First-principles data

CsGdHgSe3 [Cmcm] was studied in RPBE, where its spin moment at the Gd site equals 6.89 μ_B.

barium gadolinium niobate double perovskite [I4/m] was studied in PBEsol, where its spin moment at the Gd site equals 6.76 μ_B.

Within r2SCAN, GdRh2Si2 [I4/mmm] is found to have a spin moment at the Gd site of 7.14 μ_B.

GdMnO3 [Pnma] was studied in r2SCAN0, where its spin moment at the Gd site equals 6.90 μ_B and its spin moment at the Mn site equals 3.34 μ_B.

Within HSE06, LiGdF4 [I41/a] is found to have a spin moment at the Gd site of 6.88 μ_B.

Within optB88-vdW, GdSi (gadolinium monosilicide) [Pnma] is found to have a spin moment at the Gd site of 7.03 μ_B.

Within r2SCAN+D3, GdAgGe [P-62m] is found to have a spin moment at the Gd site of 7.09 μ_B.

CsGdZnTe3 [Cmcm] was studied in r2SCAN+rVV10, where its spin moment at the Gd site equals 7.02 μ_B.

Within B3LYP, GdPt [Pnma] is found to have a spin moment at the Gd site of 7.04 μ_B.

GdPd [Cmcm] was studied in BLYP, where its spin moment at the Gd site equals 6.94 μ_B.

Within BLYP, CsGdCdSe3 [Cmcm] is found to have a spin moment at the Gd site of 6.88 μ_B.

Within PBE, Gd-211 (Gd-211) is found to have a spin moment at the Gd site of 6.80 μ_B and a spin moment at the Cu site of 0.54 μ_B.

Within PBEsol, GdIn3 [Pm-3m] is found to have a spin moment at the Gd site of 7.01 μ_B.

Gd2O3 (gadolinium sesquioxide) [Ia-3] was studied in r2SCAN0, where its spin moment at the Gd site equals 6.90 μ_B.

Within LAK, GdNi [Cmcm] is found to have a spin moment at the Gd site of 7.24 μ_B and a spin moment at the Ni site of 0.35 μ_B. Experimentally, GdNi (Cmcm) has an ordered moment of 0.11 μB (orthorhombic CrB type, for Ni, 25 K, Ni L2).

Within optB86b-vdW, GdPd3 [Pm-3m] is found to have a spin moment at the Gd site of 6.93 μ_B.

Within rVV10, CaC2-type gadolinium dicarbide is found to have a spin moment at the Gd site of 6.81 μ_B.

gadolinium gallium garnet (GGG) was studied in PBE+D3, where its spin moment at the Gd site equals 6.83 μ_B.

Within B3LYP, GdAlO3 perovskite [Pnma] is found to have a spin moment at the Gd site of 6.87 μ_B. Experiment gives it an ordered moment of 6.1 μB (for Gd, below 0.83 of the Néel temperature, neutron diffraction).

zircon gadolinium orthovanadate was studied in BLYP, where its spin moment at the Gd site equals 6.83 μ_B.

Within r2SCAN+rVV10, GdAg2 [I4/mmm] is found to have a spin moment at the Gd site of 7.14 μ_B.

Ba2GdInTe5 [Cmc21] was studied in LDA, where its spin moment at the Gd site equals 6.88 μ_B.

orthorhombic gadolinium scandium oxide was studied in HSEsol, where its spin moment at the Gd site equals 6.86 μ_B.

B1 gadolinium monoarsenide was studied in r2SCANh, where its spin moment at the Gd site equals 7.06 μ_B.

cubic Laves phase GdPt2 was studied in r2SCAN0, where its spin moment at the Gd site equals 7.15 μ_B.

GdFe3(BO3)4 (gadolinium ferroborate) [R32] was studied in PBEsol, where its spin moment at the Gd site equals 6.80 μ_B and its spin moment at the Fe site equals 3.73 μ_B.

GdScS3 [Pnma] was studied in optB88-vdW, where its spin moment at the Gd site equals 6.88 μ_B.

GdAl2 [Fd-3m] was studied in optB86b-vdW, where its spin moment at the Gd site equals 7.15 μ_B.

Within vdW-DF3-opt2, C15 GdRh2 is found to have a spin moment at the Gd site of 6.97 μ_B.

Within rVV10, K3GdF6 [P21/c] is found to have a spin moment at the Gd site of 6.78 μ_B.

BaGd2ZnO5 [Pnma] was studied in LDA, where its spin moment at the Gd site equals 6.76 μ_B.

Within BEEF-vdW, GdFeO3 (gadolinium ferrite) [Pnma] is found to have a spin moment at the Gd site of 6.82 μ_B and a spin moment at the Fe site of 3.64 μ_B.